First-principles data

1. monoclinic VBa2O4 (P21/c): r2SCAN+U+rVV10 (remark: the magnetic order is undecided) largest atom-resolved magnetic moment 0.69 μ_B, μ_0M_s 0.10 T, energy gain of the FM state over the most stable alternative spin configuration -1 meV per magnetic atom
2. triclinic CrCaP2O7 (P-1): HSE06 hybrid DFT largest atom-resolved magnetic moment 3.12 μ_B, μ_0M_s 0.00 T
3. Ba5Co5O14 (C2): r2SCAN+U (remark: the magnetic order is undecided) largest atom-resolved magnetic moment 2.89 μ_B, μ_0M_s 0.32 T, energy gain of the FM state over the most stable alternative spin configuration 0.0 meV per magnetic atom
4. orthorhombic Rh2FeMn3As3 (Amm2): r2SCAN meta-GGA largest atom-resolved magnetic moment 3.99 μ_B, μ_0M_s 0.81 T, spin polarization ratio at the Fermi energy (absolute value) 12 %, energy gain of the FM state over the most stable alternative spin configuration -4.6 meV per magnetic atom
5. layered lithium chromium oxide (R-3m): r2SCAN+rVV10 largest atom-resolved magnetic moment 2.36 μ_B, μ_0M_s 0.00 T, energy gain of the FM state over the most stable alternative spin configuration -70 meV per magnetic atom; vs experiment: ordered moment = 2.68 μB (for Cr, neutron diffraction)
6. MnPt2Se6 (C2/m): r2SCAN+rVV10 (remark: the magnetic order is undecided) largest atom-resolved magnetic moment 3.27 μ_B, μ_0M_s 0.17 T, spin polarization ratio at the Fermi energy (absolute value) 95 %, energy gain of the FM state over the most stable alternative spin configuration -3 meV per magnetic atom
7. Bi7MnGa16S32 (I4): r2SCAN meta-GGA (remark: the magnetic order is undecided) largest atom-resolved magnetic moment 4.28 μ_B, μ_0M_s 0.03 T, energy gain of the FM state over the most stable alternative spin configuration 0.0 meV per magnetic atom
8. orthorhombic Ni9La2Sb (Cmmm): r2SCAN meta-GGA (remark: the magnetic order is undecided) largest atom-resolved magnetic moment 0.26 μ_B, μ_0M_s 0.07 T, spin polarization ratio at the Fermi energy (absolute value) 42 %, energy gain of the FM state over the most stable alternative spin configuration 2 meV per magnetic atom
9. trigonal PdNb2Te6 (P-31m): r2SCAN+rVV10 (remark: the magnetic order is undecided) largest atom-resolved magnetic moment 0.49 μ_B, μ_0M_s 0.06 T, spin polarization ratio at the Fermi energy (absolute value) 32 %, energy gain of the FM state over the most stable alternative spin configuration 1 meV per magnetic atom
10. tetragonal Ca5Ge3H (I4/mcm): r2SCAN meta-GGA largest atom-resolved magnetic moment 0.10 μ_B, μ_0M_s 0.05 T, spin polarization ratio at the Fermi energy (absolute value) 42 %, energy gain of the FM state over the most stable alternative spin configuration 7 meV per magnetic atom
11. tetragonal distrontium iridium tetroxide (Sr2IrO4) (I4/mmm): r2SCAN meta-GGA (remark: the magnetic order is undecided) largest atom-resolved magnetic moment 0.42 μ_B, μ_0M_s 0.11 T, spin polarization ratio at the Fermi energy (absolute value) 64 %, energy gain of the FM state over the most stable alternative spin configuration 0.0 meV per magnetic atom; vs experiment: Sr2IrO4 (I41/acd): saturation moment per atom = 0.02 μB (weak ferromagnetic moment from spin canting, approximate); Sr2IrO4 (tetragonal layered perovskite, I41/acd): ordered moment = 0.208 μB (single crystal, for Ir, 4 K, single-crystal neutron diffraction)
12. orthorhombic Cr5B6 (Cmmm): r2SCAN meta-GGA largest atom-resolved magnetic moment 1.48 μ_B, μ_0M_s 0.00 T, spin polarization ratio at the Fermi energy (absolute value) 0.00 %, energy gain of the FM state over the most stable alternative spin configuration -16 meV per magnetic atom
13. monoclinic Ru3Ra2O8 (C2/m): r2SCAN meta-GGA largest atom-resolved magnetic moment 1.00 μ_B, μ_0M_s 0.00 T
14. tetragonal MnHf2Si2 (P4/mbm): r2SCAN meta-GGA largest atom-resolved magnetic moment 3.17 μ_B, μ_0M_s 0.37 T, spin polarization ratio at the Fermi energy (absolute value) 27 %, energy gain of the FM state over the most stable alternative spin configuration 62 meV per magnetic atom
15. hexagonal Ni3Ca (P63/mmc): r2SCAN meta-GGA (remark: the magnetic order is undecided) largest atom-resolved magnetic moment 0.48 μ_B, μ_0M_s 0.18 T, spin polarization ratio at the Fermi energy (absolute value) 18 %, energy gain of the FM state over the most stable alternative spin configuration 0.0 meV per magnetic atom
16. Ti5ZnGa3 (P63/mcm): r2SCAN meta-GGA largest atom-resolved magnetic moment 0.52 μ_B, μ_0M_s 0.00 T, spin polarization ratio at the Fermi energy (absolute value) 0.00 %, energy gain of the FM state over the most stable alternative spin configuration -6 meV per magnetic atom
17. tetragonal SnVRh2 (I4/mmm): r2SCAN meta-GGA largest atom-resolved magnetic moment 1.81 μ_B, μ_0M_s 0.00 T, spin polarization ratio at the Fermi energy (absolute value) 0.00 %, energy gain of the FM state over the most stable alternative spin configuration -8 meV per magnetic atom
18. calcite-type ferric borate: HSE06 hybrid DFT largest atom-resolved magnetic moment 4.10 μ_B, μ_0M_s 0.00 T, energy gain of the FM state over the most stable alternative spin configuration -101 meV per magnetic atom; vs experiment: ordered moment = 4.7 μB (for Fe, 77 K), saturation magnetisation = 0.0115 T (300 K, weak ferromagnetic moment)
19. beta-YbLaS3: r2SCAN+rVV10 largest atom-resolved magnetic moment 0.74 μ_B, μ_0M_s 0.00 T, spin polarization ratio at the Fermi energy (absolute value) 0.00 %, energy gain of the FM state over the most stable alternative spin configuration -17 meV per magnetic atom
20. hexagonal Fe4GdB (P6/mmm): r2SCAN meta-GGA largest atom-resolved magnetic moment 7.35 μ_B, μ_0M_s 0.20 T, spin polarization ratio at the Fermi energy (absolute value) 19 %, energy gain of the FM state over the most stable alternative spin configuration -89 meV per magnetic atom
21. monoclinic FeRb3O3 (C2/m): r2SCAN+U largest atom-resolved magnetic moment 3.66 μ_B, μ_0M_s 0.00 T, energy gain of the FM state over the most stable alternative spin configuration -45 meV per magnetic atom
22. tetragonal Sn2GaLa5 (I4/mcm): r2SCAN meta-GGA largest atom-resolved magnetic moment 0.35 μ_B, μ_0M_s 0.12 T, spin polarization ratio at the Fermi energy (absolute value) 44 %, energy gain of the FM state over the most stable alternative spin configuration 7 meV per magnetic atom
23. triclinic WTa3Bi12O28 (P1): r2SCAN meta-GGA largest atom-resolved magnetic moment 0.34 μ_B, μ_0M_s 0.00 T, energy gain of the FM state over the most stable alternative spin configuration -2 meV per magnetic atom
24. O3-NaCrO2 (R-3m): r2SCAN+U largest atom-resolved magnetic moment 2.45 μ_B, μ_0M_s 0.00 T, energy gain of the FM state over the most stable alternative spin configuration -19 meV per magnetic atom